DFT results

DFT-r2SCAN run on MnFeHfN3 (Pnma) finished: magnetic moment per atom = 0.01 Bohr magnetons per atom
DFT-r2SCAN run on Cr9Si7 (P312) finished: calculated density = 5.53 g/cm³, crystal binding energy relative to isolated atoms = 4.15 eV per atom, density of states at the Fermi level = 0.443 per eV per atom
r2SCAN+U run on Mg9Mn6O20V5 (No. 119) finished: ΔE_f = -2.48 eV per atom
r2SCAN+rVV10 run on Na2NbSe3 (No. 193) finished: volume = 22.8 Å³/atom
DFT-r2SCAN run on PbSe3 (P-421m) finished: theoretical band gap = 0.40 eV
r2SCAN+rVV10 run on InAlSe2 (I4/mcm) finished: calculated density = 4.96 g/cm³, crystal binding energy relative to isolated atoms = 3.78 eV per atom, density of states at the Fermi level = 0.053 per eV per atom
r2SCAN+U run on Ni3Pa2O8 (C2/m) finished: highest magnetic moment on any atom = 1.70 μ_B, magnetization = 0.00 T, energy advantage of parallel spin alignment over the best alternative arrangement = -2 meV per magnetic atom
DFT-PBEsol run on BaNNi (No. 62) finished: bulk modulus K = 63 GPa
r2SCAN+U run on Mn3O6W (No. 148) finished: highest magnetic moment on any atom = 4.14 μ_B, magnetization = 0.00 T, energy advantage of parallel spin alignment over the best alternative arrangement = -13.6 meV per magnetic atom [experiment: Mn3O6W (Ni3TeO6-type, R3): ordered moment 4.2 μB (for Mn, 5 K, neutron powder diffraction)]
DFT-r2SCAN run on BaClF5 (No. 140) finished: calculated density = 3.96 g/cm³, E_hull (compound itself excluded from the hull) = 63 meV atom⁻¹, crystal binding energy relative to isolated atoms = 3.24 eV per atom
DFT-HSE06 run on Al3CeFeSi (No. 11) finished: theoretical band gap = 0.00 eV
DFT-r2SCAN run on CuNiO3 (Cmmm), (130) surface (remark: perhaps lowered by a distortion) finished: γ_surf = 1.32 J/m2
DFT-r2SCAN run on ZnGa2O2 (P21/c) finished: calculated density = 5.50 g/cm³, E_hull (compound itself excluded from the hull) = 35 meV atom⁻¹, crystal binding energy relative to isolated atoms = 3.95 eV per atom, density of states at the Fermi level = 0.05 per eV per atom
r2SCAN+U run on LiO4VY (No. 113) finished: magnetic moment per atom = 0.00 Bohr magnetons per atom
DFT-r2SCAN run on CoMn3 (No. 136) finished: calculated density = 7.15 g/cm³, E_hull (compound itself excluded from the hull) = 22 meV atom⁻¹, crystal binding energy relative to isolated atoms = 3.75 eV per atom, density of states at the Fermi level = 0.53 per eV per atom
DFT-r2SCAN run on Sc3O4 (C2/m) finished: volume = 12.0 Å³/atom